Simulation summary

crystal & symmetry & case & theory & result & experiment \\
\hline
GaAl2P2As & P3m1 & - & HSE03 & theoretical E_g 2.0 eV & - \\
orthorhombic platinum monogermanide & - & ε_[010] = -2%, uniaxial & DFT-PBE & a-axis length 5.880 Å; b 3.668 Å; c 6.227 Å; mass density 13.24 g/cc; average nearest-neighbor distance ⟨d_NN⟩ 2.517 Å; shortest center-to-vertex distance in the Pt coordination polyhedron 2.517 Å & PtGe (Pnma): a = 5.719, b = 3.697, c = 6.084 Å (diffraction, on the paper's own axes) \\
PtSe2 & - & sheet, -0.5% uniaxial strain in its plane, at right angles to a shortest lattice vector & DFT-r2SCAN & lowest zone-centre optic mode frequency (negative when imaginary) 177.8 cm-1 & - \\
KLaTi2O6 & Amm2 & +1.2% shear strain between [001] and [100] & DFT-PBEsol & theoretical E_g (direct) 2.473 eV & - \\